{"formula": "Ag3PO4", "sg": "P-43n", "xc": "r²SCAN", "cell volume per atom [Å3/atom]": 13.6, "experimental value": "volume = 13.68 Å³/atom (diffraction)"}
{"formula": "ordered Sn₀.₅Si₀.₅O₂", "sg": "Cmmm", "xc": "PBEsol", "cell volume per atom [Å3/atom]": 10.0}
{"formula": "V₂Ni", "sg": "Fm3̄m", "xc": "PBEsol", "cell volume per atom [Å3/atom]": 14.0}
{"formula": "Ta₂LiAgO₆", "sg": "Cmmm", "case": "under an applied pressure of 2 GPa", "xc": "PBE", "cell volume per atom [Å3/atom]": 12.0}
{"formula": "NiCoMo₂P₂", "sg": "P6̄2m", "case": "-1% biaxial strain parallel to (0001)", "xc": "PBE", "cell volume per atom [Å3/atom]": 12.1}
{"formula": "wurtzite indium(III) antimonide", "xc": "PET-MAD-S 1.6 (machine-learned potential)", "cell volume per atom [Å3/atom]": 35.0, "experimental value": "InSb (F-43m): volume = 34.12 Å³/atom (diffraction)"}
{"formula": "SnHfS₃O", "sg": "Cm", "xc": "PET-OMat-S (machine-learned potential)", "cell volume per atom [Å3/atom]": 21.4}
{"formula": "NiCo₃Fe₄", "sg": "Cmmm", "case": "-1.5% biaxial strain parallel to (001)", "xc": "MEAM (force field)", "cell volume per atom [Å3/atom]": 11.4}
{"formula": "ordered Ga₀.₅Al₀.₅As", "sg": "Pmc2₁", "xc": "LDA", "cell volume per atom [Å3/atom]": 22.2}
{"formula": "V₂TaCN₂", "sg": "Amm2", "case": "-0.8% biaxial strain parallel to (001)", "xc": "r²SCAN", "cell volume per atom [Å3/atom]": 9.4}
{"formula": "L12-ordered PtFe₃", "case": "under an applied pressure of 9 GPa", "xc": "PBE", "cell volume per atom [Å3/atom]": 12.4, "experimental value": "PtFe3 (Pm-3m) at ambient pressure: volume = 12.97 Å³/atom (diffraction)"}
{"formula": "Ga6PAs5", "sg": "Cm", "case": "-2.25% biaxial strain in the (001) plane", "xc": "GFN1-xTB (tight binding)", "cell volume per atom [Å3/atom]": 23.0}
{"formula": "antifluorite dilithium telluride", "sg": "Fm3̄m", "case": "under an applied pressure of 0.5 GPa", "xc": "r²SCAN", "cell volume per atom [Å3/atom]": 22.5, "experimental value": "Li2Te (Fm-3m) at ambient pressure: volume = 22.93 Å³/atom (diffraction)"}
{"formula": "antiperovskite Cr3GaN", "sg": "Pm-3m", "xc": "RPBE", "cell volume per atom [Å3/atom]": 11.4}
{"formula": "antimony(III) sulfide", "sg": "C2/m", "xc": "LDA", "cell volume per atom [Å3/atom]": 22.9, "experimental value": "Sb2S3 (Pnma): volume = 24.41 Å³/atom (diffraction)"}
{"formula": "Sn6SSe3Te2", "sg": "C2/m", "case": "-2.4% biaxial strain in the (001) plane", "xc": "PBEsol", "cell volume per atom [Å3/atom]": 26.7}